formula & symmetry & case & functional & remark & result & expt. \\
\hline
ordered Ba₀.₅Sr₀.₅TiO₃ & P4/mmm, tetragonal & +0.8% uniaxial deformation along [001] & DFT-PBE & - & cell volume per atom 12.7 Å³ per atom & - \\
rock-salt InAs & Fm-3m & +0.8% biaxial strain in the (111) plane & DFT (LDA) & - & cell volume per atom 22.0 Å³ per atom & unstrained InAs (F-43m): volume 27.79 Å³/atom (diffraction) \\
AuNa₂ClBr₂ & P3m1, trigonal & - & PET-MAD-S 1.6 (machine-learned potential) & - & cell volume per atom 24.7 Å³ per atom & - \\
PtMn & P4/mmm & - & DFT-r2SCAN & - & density of states within about 0.4 eV of the Fermi energy 0.334 states/eV per atom; maximum atom-resolved spin moment 4.030 Bohr magnetons & ordered moment 4.3 μB (for Mn, neutron diffraction) \\
ZnCaO₂ & P3m1, trigonal & - & GW (G0W0@PBEsol) & - & calculated Eg (direct) 3.225 eV & - \\
WSe₃ & Pm3̄m, cubic & - & DFT (LDA) & - & theoretical density 6.117 g/cm³; average nearest-neighbor distance 2.426 Å; lattice parameter a 4.852 Å; mean bond length between the Se site and its 2 nearest neighbours 2.426 Å & - \\
NiAs-type CrTe & - & +1.8% [11̄00]/[0001] shear strain & DFT-PBE & - & magnetic moment 1.92 μB/atom & unstrained CrTe (P63/mmc): saturation moment per atom 1.2 μB (extrapolated to 0 K) \\
hexagonal CdTe & P6₃mc, hexagonal & - & Stillinger-Weber (force field) & - & cell volume per atom 34.0 Å³ per atom & CdTe (F-43m): volume 34.01 Å³/atom (diffraction) \\
Ag₃AsSe₃ & R3c, rhombohedral & - & DFT-PBEsol & - & average electron effective mass 0.39 m0 & - \\
AlScY₂O₆ & R3̄, rhombohedral & - & WC & doubtful: it includes the strain energy of another functional's geometry & ΔHf -3.48 eV per atom & - \\
SnGeBi2Te5 & R3m & +1.5% shear strain between [1-100] and [0001] & optB88-vdW & - & strain energy per atom 0.205 meV per atom; shear stress 0.111 GPa & - \\
TiPbO₂S & Pmm2, orthorhombic & under 3 GPa & DFT-PBEsol & doubtful & lattice constant c 4.118 Å & - \\